Simulation summary

When the (10-11) surface of R8 Si in R-3 (5.8 Å film, hydrogen-capped) is calculated with WC, the calculated E_g is 1.15 eV. In experiments on bulk Si (phase not stated), the band gap is 1.1 eV (indirect, bulk). We ran r2SCAN meta-GGA on PdPtSi₂(1 0 0) surface in Pmn2₁ (3.6 Å thick film) and found that its calculated E_g is 0.00 eV. We ran HSE06@PBE on ordered Hf₀.₅Zr₀.₅O₂(0 1 0) surface in P2₁/m (5.4 Å thick film) and found that its calculated E_g is 5.56 eV. When ordered AlP₀.₈₇₅Sb₀.₁₂₅ in Cm is calculated with DFT (PBE), the calculated E_g is 0.82 eV. We ran HSE06@PBE on 3C-SiC in F-43m and found that its calculated E_g is 2.26 eV. When SiC (F-43m) is measured, the band gap is 2.2 eV (3C, 298 K). When ordered Si₂.₅Ge₀.₅N₄ in R3̄m is calculated with DFT (PBEsol), the calculated E_g is 2.37 eV. When Hg₂CdTe₃(0 1 0) surface in Imm2 (13.8 Å thick film) is calculated with DFT (PBEsol), the calculated E_g is 0.56 eV. We ran HSE06 hybrid DFT on ordered GaP₀.₂As₀.₈ in R3m and found that its calculated E_g is 1.25 eV. In experiments on GaP0.2As0.8 (alloy, F-43m), the band gap is 1.67 eV (polycrystal, 1e+17 carriers per cm³, 300 K, direct, electroreflectance). We ran DFT (PBEsol) on GaInO₃(0001) surface in R3̄ (18.8 Å thick film) and found that its calculated E_g is 1.66 eV. Experimentally, bulk GaInO3 (β-Ga2O3 type, C2/m) has a band gap of 3.3 eV (approximate). We ran DFT (PBE) on 9R-zinc(II) sulfide(112̄0) surface (7.7 Å thick film) and found that its calculated E_g is 2.57 eV. In experiments on bulk ZnS (β, F-43m), the band gap is 3.6 eV (0 K). When SnPbTe₂(1 1 0) surface in P4/mmm (19.4 Å thick film) is calculated with RPBE, the calculated E_g is 0.68 eV. When GaAlSe3 in Cc is calculated with HSE06@PBE, the calculated E_g is 2.15 eV. We ran HSE06@PBE on ordered GeS₀.₅Se₀.₅ in Pmc2₁ and found that its calculated E_g is 1.49 eV. Measurements on GeS0.5Se0.5 (alloy, Pnma) find a band gap of 1.38 eV (polarised absorption and photoreflectance). We ran PBE+D3(BJ) on a freestanding sheet of zirconium pentatelluride in Cmcm (number of layers: 3) and found that its calculated E_g is 0.00 eV. In experiments on ZrTe5 (Cmcm), the band gap is 0.08 eV (monolayer, 2D topological insulator gap, at surface step edge). We ran HSE06 hybrid DFT on Al₅YN₆ in C2/m and found that its calculated E_g is 3.14 eV. When a sheet of GaTe in R3m (1 layer) is calculated with r2SCAN+D3(BJ), the calculated E_g is 1.84 eV. In experiments on GaTe (C2/m), the band gap is 1.67 eV (nanostructure, 4 layers, room-temperature photoluminescence peak). When chalcopyrite silver aluminum ditelluride is calculated with HSE06@PBE, the calculated E_g is 2.15 eV. In the lab, it shows a band gap of 2.27 eV. When ferroelectric lithium metaniobate in R3c is calculated with HSE06 hybrid DFT, the calculated E_g is 4.88 eV. Experimentally, LiNbO3 (R3c) has an optical gap of 3.8 eV (optical absorption). We ran r2SCAN+rVV10 on PtSnS₄ in P2/m and found that its calculated E_g is 0.86 eV. When ordered In₀.₅Ga₀.₅Sb in P3m1 is calculated with HSE06 hybrid DFT, the calculated E_g is 0.00 eV. Measurements on In0.5Ga0.5Sb (alloy, F-43m) find a band gap of 0.43 eV. When a thin film exposing the (001) face of chromium(IV) oxide (~7 Å thick, outermost O replaced by S) is calculated with DFT (PBEsol), the calculated E_g is 0.00 eV. We ran WC on Ti₃HfS₇O in Amm2 and found that its calculated E_g is 0.00 eV. We ran DFT (PBEsol) on TaRuPb₂O₆ in P4/mmm and found that its calculated E_g is 0.00 eV. When In₃Sb₂As in P3m1 is calculated with HSE06+D3(BJ), the calculated E_g is 0.00 eV. When cubic tripotassium bismuthide is calculated with PBE0, the calculated E_g is 1.33 eV. When chalcopyrite GaP₀.₅As₀.₅(1 1 0) surface in I4̄2d (17.7 Å thick film) is calculated with PBE+D3(BJ), the calculated E_g is 0.99 eV. In experiments on bulk GaP0.5As0.5 (alloy, F-43m), the band gap is 2.05 eV. When Ag₂Sr in Imma is calculated with RPBE, the calculated E_g is 0.00 eV. When Ta₂LuYO₈ in P2 is calculated with DFT-LDA, the calculated E_g is 4.02 eV. When In₃P₂As in I4̄m2 is calculated with HSE06 hybrid DFT, the calculated E_g is 0.83 eV. When wurtzite zinc monoxide(101̄0) surface in P6₃mc (5.6 Å thick film) is calculated with GLLB-SC, the calculated E_g is 3.08 eV. Experimentally, bulk ZnO (P63mc) has a band gap of 3.37 eV (powder, 10 K, photoluminescence). When a sheet of HfSe2 is calculated with DFT-LDA, the calculated E_g is 0.41 eV. When a freestanding sheet of WNbS₂Se₂ in Cm (number of layers: 2) is calculated with r2SCAN+D3(BJ)-ATM, the calculated E_g is 0.00 eV.